Compound, Symmetry, Case, Method, Remark, Result, lab value
FeGa, R-3m, "Mg replacing Fe (Mg_Fe) (site 1 of 3), 1 of 13 replaced", r²SCAN, -, ΔE_sub 1.55 eV, -
MoPt6Pd, P4/mmm, -, r2SCAN+SOC, -, DOS within ~0.4 eV of E_F 0.955 states/eV per atom, -
LaTlSSe(11-20) surface, R3m, 10.7 Å thick, r²SCAN, -, surface energy γ 0.63 J m⁻², -
ScTi3Ni8, R3m, -, SevenNet-l3i5 (machine-learned potential), -, G_H 60.51 GPa; Young's modulus E in the Hill approximation 161.6 GPa; C11 259.5 GPa; C12 130.7 GPa; C13 111.1 GPa; C33 246.5 GPa, -
TbCuSb2, P4/nmm, -, PBEsol, -, DOS spin polarization near E_F -83.84 %; largest atomic spin magnetic moment 5.831 μB, "ordered moment 7.8 μB (for Tb, at 1.4 K, by neutron diffraction, on a powder)"
BN, F-43m, -, GFN1-xTB (tight binding), -, calculated largest gap near E_F 9.757 eV; calculated energy gap between occupied and unoccupied states 9.757 eV, "band gap 6.2 eV (zinc blende, soft x-ray emission spectroscopy)"
Sc9Al3O2, P-3m1, "Co replacing Al (Co_Al) (site 1 of 2), 11.1% Co substitution", r²SCAN, -, DOS within ~0.4 eV of E_F 0.752 states/eV per atom; DOS spin polarization near E_F 4.96 %; total spin moment per cell 3.91 μB; largest atomic spin magnetic moment 1.790 μB, -
Ta3WMo2, Cmmm, "(100) surface, 6.9 Å film", r²SCAN, doubtful, DOS within ~0.2 eV of E_F 1.077 states/eV per atom, -